Calculated properties

gamma-InSe, +2.4% biaxial strain in the (10-10) plane by MACE-MPA-0+D3(BJ) (machine-learned potential) -> V/N 31.3 Å^3/atom
BiCa2HfO6 (space group R3, no. 146) by r2SCAN -> V/N 14.0 Å^3/atom
ordered PbSe0.8Te0.2 (space group R3m, no. 160) by r2SCAN -> V/N 33.7 Å^3/atom
Li2O3Ta (space group C2/c, no. 15) by r2SCAN -> V/N 9.1 Å^3/atom
Ga5SSb3 (space group P6_3/mcm, no. 193) by r2SCAN -> V/N 22.5 Å^3/atom
MgSn5O6 (space group P4mm) by r2SCAN+rVV10 -> V/N 17.3 Å^3/atom
La2PdRh2Sn3 (space group Amm2, no. 38), +1% biaxial strain in the (001) plane by r2SCAN -> V/N 23.8 Å^3/atom
CaGaPb (space group P6_3/mmc, no. 194) by SevenNet-l3i5 (machine-learned potential) -> V/N 27.4 Å^3/atom
chalcopyrite GeMgP2 by HSE06 -> V/N 22.0 Å^3/atom
CdF4H2 (space group C2/m, no. 12), at 5 GPa by PBEsol -> V/N 9.5 Å^3/atom
Cl2O2Sn2Zn (space group C2/m, no. 12) by SevenNet-l3i5 (machine-learned potential) -> V/N 21.0 Å^3/atom
In5GaP2As4 (space group P4mm) by PBEsol -> V/N 21.3 Å^3/atom
Ag2RbTe2Tl (space group P-3m1, no. 164), P-3m1 order with 25% unlike pairs by PET-OMAD-S (machine-learned potential) -> V/N 30.7 Å^3/atom
A15 Cr3Rh, -0.5% biaxial strain in the (001) plane by r2SCAN-L -> V/N 12.1 Å^3/atom
Al2InGa5As7Sb (space group Pm) by PBEsol -> V/N 24.3 Å^3/atom
C12H12N2Te2 (space group P-1, no. 2), at 4 GPa by r2SCAN+D3(BJ) -> V/N 9.4 Å^3/atom [measured: C12H12N2Te2 (P-1) at ambient pressure: volume 11.63 Å³/atom (93 K, diffraction)]
ordered Cs0.5K0.5CaSb (space group P4mm, no. 99) by PET-OMat-S (machine-learned potential) -> V/N 42.0 Å^3/atom
In3GaAs4 (space group I4/mmm), at 1 GPa by r2SCAN -> V/N 21.8 Å^3/atom
Fe5Ni3PdPt (space group Amm2, no. 38) by PBEsol -> V/N 11.8 Å^3/atom
C14H14Cl2N2O4Pt (space group C2/c, no. 15), at 3 GPa by rVV10 -> V/N 9.4 Å^3/atom [measured: C14H14Cl2N2O4Pt (C2/c) at ambient pressure: volume 10.99 Å³/atom (150 K, diffraction)]
As4CdGa2Si (space group I-42m, no. 121) by HSE06 -> V/N 23.4 Å^3/atom
baddeleyite O2Ti by PET-OMAD-S (machine-learned potential) -> V/N 9.5 Å^3/atom [measured: volume 8.68 Å³/atom (diffraction)]
CoGaInO6Sc (space group R3, no. 146) by PET-OMat-S (machine-learned potential) -> V/N 10.9 Å^3/atom
BaAgAsS4 (space group I-4) by SevenNet-0 (machine-learned potential) -> V/N 30.8 Å^3/atom